DFT results

Within r²SCAN, Hf6RuSb2 (P-62m, no. 189) is found to have a magnetic moment of 0.00 μ_B/atom.
Within r²SCAN, the (11-20) surface of Ta6Zn7 (R-3m) is found to have a surface energy per unit area of 2.36 J m-2.
Within r²SCAN, YSc2S3 (P-3m1) is found to have a superconducting gap variation over the Fermi surface (r2SCAN) of 53 %, a clean-limit coherence length (r2SCAN) of 83 nm, a λL (clean limit, r2SCAN) of 43 nm, a r2SCAN-calculated λ × mean-squared phonon energy of 291 meV², a r2SCAN logarithmically averaged phonon energy ħω_log of 15.9 meV and a Jd (clean limit) of 66.3 MA/cm².
Ca2ZnAsN (P21/m, no. 11) was studied in r2SCAN+rVV10, where its κ_lat along the a axis at 300 K from the phonon Boltzmann equation in r2SCAN equals 4.36 W/mK, its lattice contribution to the thermal conductivity along b at 300 K (Boltzmann transport, r2SCAN meta-GGA) equals 5.71 W/mK, its lattice thermal conductivity κL in the c direction at 300 K from the phonon BTE with the r2SCAN functional equals 3.07 W/mK, its mean free path above which phonons carry half of the heat at 300 K (Boltzmann transport, r²SCAN) equals 45.8 nm, its average LTC at 300 K excluding isotope scattering, from r2SCAN Boltzmann transport calculations equals 4.49 W/mK and its four-phonon (4ph) share of scattering among the phonons responsible for heat transport at 300 K from the Peierls–Boltzmann equation in r2SCAN equals 5.0 %.
BiScS3 (R3c, no. 161) was studied in HSE, where its magnetic moment equals 0.00 μ_B/atom.
Within r²SCAN, ErZnAl (P63/mmc, no. 194) is found to have a density ρ of 7.20 g/cm^3, an E_hull (compound itself excluded from the hull) of 27 meV/atom and a density of states at the Fermi level of 0.60 per eV per atom.
Sc2Ni4Ga3(10-17) (R-3m, no. 166) was studied in r²SCAN, where its WF equals 3.93 eV.
Within the Boltzmann equation for a metal (r2SCAN, scaled by Ziman's formula, with PBEsol's spin-orbit correction), LiHf3Te6 (P-3m1, no. 164) is found to have a r2SCAN Ziman electron-phonon resistivity at 77 K, SOC-corrected where applicable of 29.83 μΩ cm.
Within r²SCAN, Fe5Co4Ge(110) (C2/m, no. 12) is found to have a surface energy per unit area of 2.55 J m-2.
Zr3TaFe8 (R3m) was studied in r2SCAN+DMFT at 600 K with a fixed double counting, where its DMFT-calculated visible light transmission (VLT) through a 10 nm metal layer equals 14 %, its Eg from paramagnetic DMFT optics equals 0.0 eV, its ratio of DMFT to DFT optical spectral weight up to 0.5 eV equals 93 %, its DMFT absorption coefficient at 5000 nm equals 28.6 per μm, its DMFT reflectance at 5000 nm equals 84 % and its DMFT solar absorptance of a flat surface equals 32.9 %.
Within r²SCAN, NaY2F7(0001) (R-3m, no. 166) is found to have a surface energy per unit area of 0.49 J m-2.
LaNbSi (P4/nmm, no. 129) was studied in r2SCAN+rVV10, where its bulk elastic modulus equals 74 GPa.
Experimentally, B (β-rhombohedral, R-3m) has a thermal conductivity of 0.276 W/(cm K) (polycrystal, 300 K, recommended value, high purity). gamma-orthorhombic boron was studied in Boltzmann equation in r2SCAN, where its fraction of the phonon thermal conductivity carried by interband tunneling at 300 K (r2SCAN BTE) equals 1.31 %, its anisotropy factor κ_lat(max)/κ_lat(min) at T = 300 K from the BTE with the r2SCAN meta-GGA equals 2.22, its minimum over directions of the lattice thermal conductivity κl at 300 K from r2SCAN Boltzmann transport equals 27.88 W/mK, its mode-averaged phonon linewidth normalized by frequency at 300 K with the r2SCAN meta-GGA equals 0.6 % and its r2SCAN direction-averaged lattice thermal conductivity κL at 300 K equals 42.98 W/mK.
Within r2SCAN+rVV10, sulvanite-type Cu3NbTe4(311) (remark: may be polar) is found to have a surface energy per unit area of 0.71 J m-2.
Ba2Pt (R-3m, no. 166) was studied in phonons alone in r2SCAN, at 300 K, where its r2SCAN electron mean free path at 300 K equals 18.3 nm.
NiNb2Te2O10 (P-1, no. 2) was studied in r2SCAN+DMFT at 600 K with no U on the anions, where its DMFT absorption onset (α = 5 μm⁻¹) in the insulating state equals 3.4 eV, its DMFT solar absorptance of a 200 nm film equals 3.7 %, its DMFT absorption coefficient at 633 nm equals 0.0 per μm, its DMFT reflectance at 633 nm equals 17 % and its energy gap of the paramagnetic state in the DFT+DMFT calculation of optical properties equals 2.6 eV.
Ba2PdSi3 (Fmmm, no. 69) was studied in r²SCAN, where its cell volume per atom equals 25.7 A^3/atom.
Experimentally, ZnSiO3 (C2/c) has a volume of 11.05 Å³/atom (diffraction). Within r²SCAN, monoclinic zinc metasilicate pyroxene is found to have a cell volume per atom of 11.1 A^3/atom.
LuGaO3 (P63cm, no. 185) (temperature: 300, mass of: Lu, mass: 27.0) was studied in Boltzmann equation in r2SCAN, with Lu's mass set to 27, where its r2SCAN Boltzmann-transport lattice thermal conductivity κ_lat at 300 K, averaged over x, y and z, with the mass of one element artificially changed equals 15.61 W/mK, its largest principal value of the r2SCAN BTE lattice thermal conductivity tensor at 300 K with the mass of one element artificially altered equals 16.31 W/mK, its κ_lat along the lowest-conductivity axis (T = 300 K, BTE, r²SCAN, mass of one atomic species changed) equals 15.26 W/mK, its κL,max/κL,min at 300 K (r²SCAN, BTE, mass of one element modified) equals 1.07, its mean phonon thermal conductivity of the isotopically pure crystal at 300 K from the Boltzmann transport equation in r2SCAN, with the mass of one element altered equals 15.94 W/mK and its mean fractional linewidth ⟨Γ/ω⟩ at T = 300 K from the phonon BTE (r2SCAN, one element assigned a different mass) equals 1.57 %.
Sr6BiO8 (Fm-3m, no. 225) was studied in r²SCAN, where its optical transmission window width above the lowest-energy plasmon equals 1.78 eV, its bandwidth of hyperbolic dispersion equals 0.00 eV, its CIELAB chroma C*ab equals 10, its CIE L* equals 43, its CIELAB a* equals -7 and its b* equals 6.
Sc4BiS2(130) (Cmcm, no. 63) was studied in r²SCAN, where its surface energy per unit area equals 0.73 J m-2.
Within r2SCAN+rVV10, La6MoO12 (R-3, no. 148) is found to have a density ρ of 6.18 g/cm^3, an E_hull (compound itself excluded from the hull) of 9 meV/atom and a cohesive energy (E_coh) of 6.92 eV per atom.
Within r²SCAN, V4BC2 (Cmcm, no. 63) is found to have a magnetic moment of 0.00 μ_B/atom.
Experiment gives BaS2 (C2/c) a band gap of 2.72 eV (nanostructure, diffuse reflectance). Within r2SCAN+rVV10, BaS2 (barium disulfide) (C2/c, no. 15) is found to have a calculated energy gap of 1.92 eV.